Simulation summary

We ran r²SCAN+U+rVV10 on NaVWCl6 in P-31c and found that its calculated direct gap Eg^dir is 3.15 eV.

When VOF (vanadium(III) oxyfluoride) in Pmn21 is calculated with r²SCAN+U, the maximum on-site magnetic moment is 1.52 μ_B, the magnetization is 0.71 T and the E(lowest non-FM order) − E(FM) is 4 meV per magnetic atom.

We ran DFT (r2SCAN) on CsTlO2 in Pbca and found that its volume per atom is 22 Å3/atom.

We ran DFT (r2SCAN) on ScCoB2 in Pnma and found that its volume per atom is 10 Å3/atom.

When RbGaSnTe4 in P4/nbm is calculated with r²SCAN+rVV10, the crystallographic density Dx is 4.88 g/cc, the E_compound − E_competing phases is 6 meV atom⁻¹ and the E_coh per atom is 3.04 eV atom⁻¹.

We ran DFT (r2SCAN) on Li3Hg in I4/mmm and found that its magnetic moment is 0.0 μ_B/atom.

We ran DFT (PBE) on Li3AlN2 in I-42d and found that its shear modulus is 93 GPa and its E-modulus is 214 GPa.

When Cu3AsS4 in I-42m is calculated with r²SCAN+rVV10, the magnetic moment is 0.0 μ_B/atom.

When ordered Ca2Mg0.5Hg0.5P2 in Cm is calculated with hybrid DFT (HSE06), the formation energy per atom is -1.0 eV atom⁻¹.

We ran DFT (r2SCAN) on CrVO4-type titanium orthosilicate and found that its crystallographic density Dx is 3.55 g/cc, its E_compound − E_competing phases is 140 meV atom⁻¹ and its E_coh per atom is 6.49 eV atom⁻¹.

When Li4Ni5Al11 in I4/m is calculated with DFT (PBE), the magnetic moment is 0.0 μ_B/atom.

We ran DFT (r2SCAN) on KCuF4 in I4/mcm and found that its crystallographic density Dx is 3.23 g/cc and its E_coh per atom is 3.53 eV atom⁻¹.

We ran r²SCAN+U+rVV10 on Cs3FeCl5 in P21/m and found that its maximum on-site magnetic moment is 3.60 μ_B, its magnetization is 0.00 T and its E(lowest non-FM order) − E(FM) is -1 meV per magnetic atom.

When IF5 (iodine pentafluoride) in I4 is calculated with r²SCAN+rVV10, the volume per atom is 14 Å3/atom. Measurements on IF5 (C2/c) find a volume of 15.91 Å³/atom (diffraction).

When Cs4CoO4 in I-42m is calculated with DFT (PBE), the formation energy per atom is -1.2 eV atom⁻¹.

We ran hybrid DFT (HSE06) on SbSCl (antimony sulfochloride) in Pmc21 and found that its calculated bandgap is 2.3 eV.

We ran r²SCAN+rVV10 on K3MnS4 in P-6 and found that its magnetic moment is 0.0 μ_B/atom.

When Sr3Bi2Fe2O9 in Imm2 is calculated with DFT (r2SCAN), the magnetic moment is 0.0 μ_B/atom.

We ran DFT (PBE) on 6H-silicon carbide and found that its crystallographic density Dx is 3.17 g/cc, its E_compound − E_competing phases is -204 meV atom⁻¹ and its E_coh per atom is 6.41 eV atom⁻¹. As measured, it has a density of 3.217 g/cm³ (6H, X-ray) and a cohesive energy of 6.34 eV per atom (6H).

When Li4Mo3O8 in R3m is calculated with r²SCAN+U, the volume per atom is 10 Å3/atom.

We ran DFT (r2SCAN) on Li3TaS4 in Pmn21 and found that its formation energy per atom is -1.4 eV atom⁻¹.

When MgAl2C3 in P-3m1 is calculated with hybrid DFT (HSE06), the magnetic moment is 0.0 μ_B/atom.

When Rb3Y4Sb3S12 in P-1 is calculated with diffusion Monte Carlo on cohesion (with LDA's fixed nodes), the E_coh (DMC) is 4.34 eV atom⁻¹.

We ran r²SCAN+D4 on BiCuOTe (bismuth copper oxytelluride) in P4/nmm and found that its crystallographic density Dx is 8.97 g/cc and its E_compound − E_competing phases is 24 meV atom⁻¹.